{"formula": "ScHf3Ni12", "sg": "No. 229", "case": "double counting: fixed, kelvin: 600, wavelength: 633", "xc": "r2SCAN+DMFT at 600 K with a fixed double counting", "energy gap of the paramagnetic phase in the DMFT optical-response calculation [eV]": 0.0, "R(633 nm) from DMFT [%]": 62}
{"formula": "tetraindium triselenide", "sg": "No. 58", "expt.": "Young's modulus = 47 GPa (ultrasonic pulse-echo)", "xc": "r2SCAN+rVV10", "shear elastic modulus [GPa]": 18, "E-modulus [GPa]": 47}
{"formula": "Ac3BiSe3", "sg": "No. 161", "xc": "DFT-r2SCAN", "computed band gap E_g [eV]": 1.01}
{"formula": "(110) Ta11Ru6Hg2 surface", "sg": "No. 139", "xc": "learned potential, on a structure that it relaxed and DFT didn't", "machine-learning force field (MLFF) adsorption energy ΔE_ads of O at a geometry relaxed only with the MLFF [eV]": -2.69}
{"formula": "Nb2Co12P7", "sg": "No. 174", "xc": "DFT-r2SCAN", "E_form [eV atom⁻¹]": -0.59}
{"formula": "α-BaTi(PO4)2", "case": "Ag_i", "xc": "DFT-r2SCAN", "remark": "may include the filling of a band", "binding energy E_b of one inserted Ag atom [eV]": -2.17}
{"formula": "Sr2Zr3N5", "sg": "No. 194", "xc": "DFT-r2SCAN", "B_0 [GPa]": 173}
{"formula": "BaLa2Ir", "sg": "No. 160", "xc": "r2SCAN+rVV10", "ρ_calc [g/cm3]": 6.36, "cohesion energy [eV atom⁻¹]": 5.01}
{"formula": "Ca4LaAsTe4", "sg": "No. 87", "xc": "r2SCAN+rVV10", "E_form [eV atom⁻¹]": -1.86}
{"formula": "V6O7", "sg": "No. 148", "xc": "DFT-HSE06", "site magnetic moment (max.) [Bohr magnetons]": 2.03, "magnetic polarization J [T]": 0.00}
{"formula": "W16Mo15Os", "sg": "No. 71", "xc": "DFT-r2SCAN", "E_form [eV atom⁻¹]": 0.02}
{"formula": "ZnMnF6", "sg": "No. 148", "expt.": "saturation moment per atom = 0.359 μB (LiSbF6 type, 4.2 K, magnetization vs 1/H)", "xc": "r2SCAN+rVV10", "net magnetic moment μ [μ_B/atom]": 0.38}
{"formula": "24R-carborundum", "sg": "No. 160", "expt.": "volume = 10.37 Å³/atom (24-layer polytype, diffraction)", "xc": "DFT-r2SCAN", "cell volume per atom [A^3/atom]": 10.5}
{"formula": "MgMo6Cl14", "sg": "No. 148", "xc": "r2SCAN+rVV10", "cell volume per atom [A^3/atom]": 24.5}
{"formula": "KLiBa2Th4CO3F12", "sg": "No. 65", "xc": "DFT-HSE06", "computed band gap E_g [eV]": 4.16}
{"formula": "Tl10Sr12O17", "sg": "No. 12", "xc": "DFT-HSE06", "computed band gap E_g [eV]": 2.80}